Calculated properties

| Crystal | Space group | Case | Method | Remark | Result | lab value |
|---|---|---|---|---|---|---|
| ordered Ge0.7Si0.3 | I-4m2, No. 119 | point defect Ga_Ge (site 3 of 4), 1 in 21 | optB88-vdW | - | calculated widest gap near the Fermi level 0.368 eV; calculated gap between filled and empty levels 0.000 eV | - |
| SrNi2As2O8 | R-3 | neutral As-on-Ni antisite, 52-atom cell | HSE | doubtful: the moment doesn't fit the electron count, so bands are partly filled on this k-mesh | calculated widest gap near the Fermi level 4.218 eV; calculated gap between filled and empty levels 0.000 eV; net spin moment of the cell 13.25 μB; largest spin moment on one atom 1.726 μB | - |
| anticotunnite Li2O | - | - | r2SCAN+SOC | - | calculated widest gap near the Fermi level 6.796 eV; calculated gap between filled and empty levels 6.796 eV | Li2O (Fm-3m): optical gap = 6.6 eV (optical absorption) |
| aluminum telluride (Al2Te3) | I41md, No. 109 | point defect Si_Al, 1 in 12 | GGA-PBEsol | doubtful | calculated widest gap near the Fermi level 0.595 eV | undoped Al2Te3 (phase not stated): band gap = 2.4 eV |